NiPd<sub>2</sub>PtSi<sub>4</sub> (No. 6), -0.75% biaxial strain in the (001) plane by GGA-PBEsol -> DOS within ~0.2 eV of E<sub>F</sub> 0.305 states/eV per atom, energy difference ΔE with respect to the unstrained lattice 1.316 meV/atom, mean biaxial stress (tension positive) -1.986 GPa
Sn<sub>2</sub>NiPdAg<sub>4</sub> (No. 6), -2% biaxial strain in the (001) plane by revTPSS -> DOS within ~0.2 eV of E<sub>F</sub> 0.401 states/eV per atom
rock-salt ZrN, at 5 GPa by GGA-PBEsol -> DOS within ~0.2 eV of E<sub>F</sub> 0.322 states/eV per atom, mean Fermi speed 10.46 10⁵ m/s, direction-averaged ω<sub>p</sub> 9.041 eV, direction-averaged resistivity scaling figure of merit (ρ<sub>0λ</sub>) 6.504 10⁻¹⁶ Ω m² [experimental value: ZrN (Fm-3m): plasma energy 7.66 eV (film, 295 K, Drude-Lorentz fit to published optical spectra)]
Ta<sub>3</sub>Zr<sub>3</sub>C<sub>4</sub> (No. 164), at 5 GPa by GGA-PBE -> DOS within ~0.2 eV of E<sub>F</sub> 0.432 states/eV per atom
Hf<sub>2</sub>CSi (No. 59) by r²SCAN -> DOS within ~0.2 eV of E<sub>F</sub> 0.216 states/eV per atom
MoZrK<sub>2</sub>Se<sub>6</sub> (No. 123), at 6 GPa by SCAN -> DOS within ~0.2 eV of E<sub>F</sub> 0.557 states/eV per atom
MoTaN<sub>2</sub>Br<sub>2</sub> (No. 187) by r²SCAN -> DOS within ~0.2 eV of E<sub>F</sub> 0.710 states/eV per atom
WNbSe<sub>2</sub>Te<sub>2</sub> (No. 156), +1.5% biaxial strain in the (0001) plane by rev-vdW-DF2 -> DOS within ~0.2 eV of E<sub>F</sub> 0.561 states/eV per atom, energy difference ΔE with respect to the unstrained lattice 4.802 meV/atom, mean biaxial stress (tension positive) 2.255 GPa
W<sub>2</sub>Ti<sub>2</sub>CN (No. 119) by DFT-LDA -> DOS within ~0.2 eV of E<sub>F</sub> 0.741 states/eV per atom
ReSnS<sub>4</sub>, free-standing 2D crystal by GGA-PBEsol -> DOS within ~0.2 eV of E<sub>F</sub> 0.175 states/eV per atom
B2 CoAl (Pm-3m) by RPBE -> DOS within ~0.2 eV of E<sub>F</sub> 0.464 states/eV per atom, mean Fermi speed 2.992 10⁵ m/s, Voigt–Reuss–Hill shear modulus 104.8 GPa, aggregate Young's modulus Y (VRH) 259.8 GPa, C11 258.7 GPa, C12 120.7 GPa [experimental value: Young's modulus 294 GPa (B2)]
Cu<sub>3</sub>IrTi<sub>4</sub> (No. 123) by SCAN -> DOS within ~0.2 eV of E<sub>F</sub> 1.121 states/eV per atom
B2 AlRh, at 7.5 GPa by r²SCAN -> DOS within ~0.2 eV of E<sub>F</sub> 0.234 states/eV per atom, mean Fermi speed 6.296 10⁵ m/s
Au<sub>2</sub>Pt<sub>3</sub>Ag (No. 5), -0.8% biaxial strain in the (001) plane by GGA-PBEsol -> DOS within ~0.2 eV of E<sub>F</sub> 0.736 states/eV per atom, energy difference ΔE with respect to the unstrained lattice 1.924 meV/atom, mean biaxial stress (tension positive) -2.428 GPa
Pd<sub>6</sub>GeSi<sub>2</sub> (No. 189), +0.5% uniaxial strain along [11-20] by r²SCAN -> DOS within ~0.2 eV of E<sub>F</sub> 0.224 states/eV per atom, energy difference ΔE with respect to the unstrained lattice 0.093 meV/atom, uniaxial stress σ (positive in tension) 0.353 GPa
ZnAl<sub>3</sub> (No. 221) by GGA-PBE -> DOS within ~0.2 eV of E<sub>F</sub> 0.372 states/eV per atom, mean Fermi speed 14.42 10⁵ m/s